DFT results

- BaHfSbBi in R3m: PET-OMat-S (machine-learned potential) V/N 34 A^3/atom
- dhcp Au: EAM (force field) V/N 17 A^3/atom [lab value: Au (Fm-3m): volume 16.88 Å³/atom (293 K, diffraction)]
- TiTaGe2Si2 in F222: DFT (PBEsol) V/N 15 A^3/atom
- InGa3Al2As2Sb4 in C2: r2SCAN meta-GGA V/N 23 A^3/atom
- HgZnSeTe in P3m1: DFT (PBEsol) V/N 28 A^3/atom
- Zn2SeTe in P-4m2: PET-OMAD-S (machine-learned potential) V/N 25 A^3/atom
- diamond-cubic Ge in Fd-3m: r2SCAN meta-GGA V/N 23 A^3/atom [lab value: volume 22.63 Å³/atom (diffraction)]
- WGeSi in I4mm: DFT (PBEsol) V/N 14 A^3/atom
- Mg5ZnCdSe7 in Imm2: r2SCAN meta-GGA V/N 21 A^3/atom
- BaWO4 in I4_1/amd: DFT (PBEsol) V/N 19 A^3/atom
- Ge3Sn2SiN8 in Pm: rev-vdW-DF2 V/N 14 A^3/atom
- CsKH2F4 in I422: DFT-LDA V/N 15 A^3/atom
- m-Li2ZrO3: MACE-MPA-0 (machine-learned potential) V/N 10 A^3/atom
- Hg2TeSe in P-4m2: Stillinger-Weber (force field) V/N 31 A^3/atom
- hexagonal diamond Si in P6_3/mmc: PET-OMat-S (machine-learned potential) V/N 20 A^3/atom [lab value: Si (Fd-3m): volume 20.02 Å³/atom (298 K, diffraction)]
- ThSbTe in P4/nmm: DFT (PBEsol) V/N 29 A^3/atom